{"formula": "β-GaS", "case": "input structure in space group P63/mmc", "measured": "volume = 21.57 Å³/atom (diffraction)", "xc": "LDA", "volume per atom [A^3/atom]": 21}
{"formula": "monoclinic ordered SnS₁.₂₅Se₀.₇₅", "sg": "No. 8", "case": "uniaxial strain ε = -1.2% along [010]", "xc": "GGA-PBEsol", "volume per atom [A^3/atom]": 24}
{"formula": "trigonal MgCdZnO₃", "sg": "No. 156", "case": "-2% isotropic strain within the (11-20) plane", "xc": "LDA", "volume per atom [A^3/atom]": 10}
{"formula": "In3Al3NSb5", "sg": "P3m1", "xc": "LDA", "volume per atom [A^3/atom]": 28}
{"formula": "FeSb2", "sg": "Pnnm", "measured": "volume = 20.94 Å³/atom (diffraction)", "xc": "vdW-DF-C09", "volume per atom [A^3/atom]": 20}
{"formula": "Sb2Se3", "sg": "Pnma", "case": "+2% uniaxial strain along [010]", "measured": "unstrained Sb2Se3 (Pnma): volume = 26.92 Å³/atom (diffraction)", "xc": "PET-MAD-S 1.6+D3(BJ) (machine-learned potential)", "volume per atom [A^3/atom]": 28}
{"formula": "orthorhombic ordered In₀.₅Ga₀.₅N", "sg": "No. 26", "xc": "PET-MAD-S 1.6 (machine-learned potential)", "volume per atom [A^3/atom]": 13}
{"formula": "orthorhombic AgSbPCl", "sg": "No. 38", "case": "P = 4.5 GPa", "xc": "PBE+D3(BJ)", "volume per atom [A^3/atom]": 20}